{"formula": "PbTiO3", "sg": "P4mm", "case": "ε_biax = +3.6% in the (001) plane", "xc": "vdW-DF-C09", "lowest optical phonon at the zone centre (negative if imaginary) [cm⁻¹]": -209.8}
{"formula": "PbCdF4", "sg": "P4/mmm", "case": "+3% axial strain in the [110] direction", "xc": "DFT-PBE", "hole mass (harmonic mean over directions) [m_e]": 2.401, "energy relative to the unstrained cell [meV/atom]": 3.680, "uniaxial stress, positive in tension [GPa]": 2.762}
{"formula": "ZrSSe", "case": "sheet", "xc": "DFT (r2SCAN)", "remark": "doubtful", "electron affinity [eV]": 5.1}
{"formula": "CsCl-type TiCu", "experiment": "TiCu (P4/mmm): volume 14.08 Å³/atom (diffraction)", "xc": "PET-OMAD-S (machine-learned potential)", "volume [Å³/atom]": 14}